First-principles data

| Crystal | Space group | Case | measured | Theory | Remark | Result |
|---|---|---|---|---|---|---|
| half-Heusler BiHfRh | - | - | - | DFT (LDA) | - | bulk modulus B 150 GPa |
| monoclinic Br2I2InKRb2 | P2/m | - | - | optB88-vdW | doubtful: it includes the strain energy of another functional's geometry | enthalpy of mixing ΔH_mix from the P2/m end members Rb2KInBr4 and Rb2KInI4 16.02 meV atom⁻¹ |
| tetragonal ordered In0.5Al0.5Au | P4/mmm | - | - | SCAN+rVV10 | - | DOS within ~0.2 eV of E_F 0.343 states/eV per atom; mean Fermi speed 11.41 10⁵ m/s |
| monoclinic Gd4O4SSe | C2/m | - | - | MACE-MPA-0 (machine-learned potential) | - | bulk modulus B 110 GPa |
| rutile-type O2Zr | - | - | O2Zr (P21/c): volume 11.74 Å³/atom (diffraction) | DFT-PBEsol | - | V/N 12.7 A^3/atom |
| trigonal Au2BaMgO8V2 | P-3 | - | - | DFT-r2SCAN | - | direction-averaged hole mass m_h (harmonic mean) 1.396 m₀ |
| Rb3AuBr2 | Immm | - | - | SG4 | - | E_form -1.15 eV atom⁻¹ |
| HfTi2SiO8 | Imm2 | - | - | TASK | - | calculated smallest direct gap 2.747 eV |
| In2BAs2Sb | Imm2 | - | - | revTPSS | - | V/N 24.5 A^3/atom |
| tetragonal AgCuIn2S4 | I-4 | - | - | revPBE0 | - | calculated bandgap 2.05 eV |
| monoclinic LiNa2S3 | Cm | - | - | GW (G0W0@HSE06) | - | calculated bandgap 4.15 eV |
| cubic LiPtScSn | F-43m | - | - | rMS-RPBEl | - | E_form -0.97 eV atom⁻¹ |
| rhombohedral CoNi3PdPt | R3m | - | - | PET-OMat-S (machine-learned potential) | - | V/N 12.5 A^3/atom |
| hexagonal FSY | P-6m2 | with the lattice vectors of YSeF | - | DFT-HSE06 | - | calculated bandgap 2.87 eV |
| trigonal BrCl3Sb4Se4 | P3m1 | uniaxial ε_[1-100] = -3.6%, ε_⊥ = 0 | - | HSE06+D3(BJ) | - | calculated bandgap 1.40 eV |
| orthorhombic ordered In0.25Al0.75Sb | Pmm2 | - | - | DFT-r2SCAN | - | V/N 30.8 A^3/atom |
| orthorhombic PbSe2Zn | Pmn21 | - | - | TASK | - | direction-averaged hole mass m_h (harmonic mean) 0.756 m₀ |
| cubic NNi3Sn | Pm-3m | - | - | vdW-DF3-opt2 | - | V/N 11.7 A^3/atom |
| trigonal La3Sb2Te | P-3m1 | - | - | PET-OMat-S (machine-learned potential) | - | E_form -1.42 eV atom⁻¹ |
| orthorhombic B2Mn2Rh | Cmmm | sheared by +1.5% between the [010] and [001] axes | - | DFT-r2SCAN | without LO-TO splitting | highest-frequency Γ mode without LO–TO splitting 788 cm^-1 |
| monoclinic CaNa2SSnTe3 | Cm | (100) plane strained biaxially by +3% | - | B3LYP | - | calculated smallest direct gap 2.130 eV |
| rhombohedral MnO3Si | R-3 | with the lattice vectors of MnGeO3 | - | DFT-r2SCAN | without LO-TO splitting | highest-frequency Γ mode without LO–TO splitting 725 cm^-1 |
| monoclinic ILaN2Th | P21/m | under 3 GPa pressure | - | DFT-HSE06 | - | V/N 24.5 A^3/atom |
| monoclinic GeSiTi | C2/m | - | - | DFT-HSE06 | - | DOS within ~0.2 eV of E_F 0.362 states/eV per atom |